Calculated properties

TlCsBr3 [Pm-3m, cubic] was studied in PBE+D3(BJ), where its formation energy equals -1.32 eV atom⁻¹.

Within DFT (PBEsol), Co4TiSc [F-43m, cubic] (cell parameters taken from ScZrCo4) is found to have a total magnetic moment per atom of 0.41 μB per atom.

Within DFT-LDA, yttrium chloride [C2/m, monoclinic] is found to have a calculated direct gap E_g,dir of 4.382 eV.

Within DFT-LDA, HgKSb [P63/mmc, hexagonal] is found to have a V/N of 32.0 Å³/atom.

PtSnS4 [P2/m, monoclinic] (+0.5% isotropic strain within the (100) plane) was studied in PET-OMat-S+D3(BJ) (machine-learned potential), where its lowest optical phonon frequency at Γ (imaginary shown as negative) equals 103.5 1/cm.

Within r2SCAN meta-GGA, SnCdSb2 [I-42d, tetragonal] is found to have a unit-cell edge length a of 6.571 angstrom, a c-axis length of 12.97 angstrom, a mass per unit volume of 5.629 g cm⁻³, an average nearest-neighbor distance of 2.830 angstrom, a shortest center-to-vertex distance in the Cd coordination polyhedron of 2.827 angstrom and a maximum first-shell bond length around cadmium of 2.827 angstrom.

Within DFT (PBEsol), 2H-silicon (uniaxial [1-100] strain of +1.2%) is found to have a unit-cell edge length a of 3.858 angstrom, a c-axis length of 6.316 angstrom, a mass per unit volume of 2.309 g cm⁻³, an average nearest-neighbor distance of 2.352 angstrom, a shortest center-to-vertex distance in the Si coordination polyhedron of 2.352 angstrom and a maximum first-shell bond length around silicon of 2.367 angstrom. When unstrained Si (diamond type, Fd-3m) is measured, the density is 2.33 g/cm³. When unstrained Si (δ-Si, α-La type, P63/mmc) is measured, a = 3.8, c = 6.28 Å (decompressed from β-Si).

Within PBE0@PBE, a nanosheet of Sb2STe2 (+1.2% equibiaxial in-plane strain) is found to have an E_vac − E_VBM of 6.00 eV.

InBTeF4 [F-43m, cubic] (cell parameters taken from InBSeF4) was studied in DFT-LDA (remark: doubtful), where its electronic DOS in a window of about ±0.2 eV centered on the Fermi energy equals 0.060 states/eV per atom.

Pd4Co2Ge2Si [Pm, monoclinic] (cell parameters taken from Pt2Pd4Ge2Si) was studied in DFT (PBEsol), where its electronic DOS in a window of about ±0.2 eV centered on the Fermi energy equals 0.683 states/eV per atom, its spin polarisation in the vicinity of the Fermi level equals -54.68 % and its largest single-site spin moment (m_max) equals 1.218 Bohr magnetons.

Within revPBE, B1 hafnium nitride is found to have a V/N of 11.9 Å³/atom. Measurements on it find a volume of 11.53 Å³/atom (diffraction).

Within SevenNet-0 (machine-learned potential), VNb3O8 [Cmmm, orthorhombic] (uniaxial [010] strain of -2%) (remark: not the ground state) is found to have a V/N of 12.0 Å³/atom.